* ZnCd2SSe2 (space group Cm): LDA formation energy -0.63 eV per atom
* ordered MgSi0.5Ge0.5O3 (space group R3): RPBE (remark: doubtful: it includes the strain energy of another functional's geometry) formation energy -2.13 eV per atom
* MgZnTe2 (space group P-4m2), +0.8% biaxial strain in the (110) plane: SCAN hole mass (harmonic mean over directions) 0.310 m_e
* ScIn3O6 (space group R3), in the In3AlO6 lattice: GGA-PBE mean distance to the nearest neighbour 2.068 Å, mean distance from the Sc site to its 6 nearest neighbours 2.092 Å
* ordered Cd2MnS1.5Se1.5 (space group P3m1), in the Cd4Zn2S3Se3 lattice: GGA-PBEsol largest spin moment on one atom 4.180 μB
* Te (space group C2/m), P = 0.5 GPa: GGA-PBEsol (remark: doubtful: the k-mesh, or the interpolation on it, may be too coarse) density of states within about 0.4 eV of the Fermi level 0.447 states/eV per atom
* GaAsP2S6 (space group R3), in the GaAsP2Se6 lattice: LDA calculated band gap 0.75 eV
* PbSn3O4, free-standing 2D crystal, uniaxial strain of +1.6% in the sheet plane, transverse to the shortest primitive vector: HSE06@PBE calculated band gap 3.55 eV
* Al5Ga2As7 (space group C2), +1.5% isotropic strain within the (100) plane: GFN1-xTB (tight binding) energy relative to the unstrained cell 2.707 meV/atom, mean in-plane stress, positive in tension 1.266 GPa
* Zn4KSbO3 (space group P-6m2): MACE-MPA-0 (machine-learned potential) bulk modulus 52 GPa
* Mn2V10Lu (space group Cmcm): GGA-PBE largest spin moment on one atom 0.000 μB
* Ba2MnMoO6 (space group P4/mmm): PW91 magnetic moment 0.31 μB per atom
* Ti8BiO7 (space group Cmmm), -1.2% biaxial strain in the (001) plane: GGA-PBE lattice constant a 7.759 Å, lattice constant b 16.72 Å, lattice constant c 3.054 Å, density 5.902 g/cm³, mean distance to the nearest neighbour 2.063 Å, shortest distance from Ti to its first shell of neighbours 1.967 Å
* Mo2NbW (space group Fm-3m): GGA-PBE longitudinal speed of sound in a polycrystal 5.771 km/s, transverse speed of sound in a polycrystal 3.048 km/s, elastic Debye temperature 399.7 K
* AgTmGe (space group P-62m), biaxially strained by -4.5% in the (0001) plane, cell otherwise fixed: LDA calculated band gap 0.00 eV
* cubic TiBaO3: HSE06 calculated smallest direct gap 3.288 eV; vs expt.: band gap 3.41 eV (thermal gap from high-temperature equilibrium conductivity (above 600 C), conductivity minimum vs PO2)
* Sn2CGe (space group R3m), +0.75% biaxial strain in the (0001) plane: revPBE (remark: doubtful) mean Fermi velocity 4.336 10⁵ m/s
* ZrSiO4 (space group F-43m): GGA-PBE density 2.135 g/cm³, mean distance to the nearest neighbour 1.689 Å; vs expt.: ZrSiO4 (α, I41/amd): density 4.7 g/cm³
* SiGeCO6 (space group P2): HSE06@PBE calculated band gap 6.20 eV
* InAl5Sb6 (space group P31m), +1% isotropic strain within the (0001) plane: LDA (remark: doubtful) static dielectric constant 13.8
* Co2BaCN (space group Fmmm), -1.5% isotropic strain within the (001) plane: MACE-MPA-0 (machine-learned potential) volume 16.8 Å³ per atom
* Fe5Hg3Ge2 (space group Cmcm): GGA-PBE largest spin moment on one atom 2.460 μB
* SiO2 (space group Ima2): GGA-PBE (remark: doubtful: it includes the strain energy of another functional's geometry) formation energy -2.80 eV per atom; vs expt.: SiO2 (alpha, P3121): formation enthalpy -910.94 kJ/mol (298 K)
* NbYO4 (space group P-4m2), P = 20 GPa: GW (G₀W₀@PBE) calculated smallest direct gap 3.333 eV; vs expt.: NbYO4 (C2/c) at ambient pressure: band gap 4.1 eV (powder, absorption edge and luminescence excitation)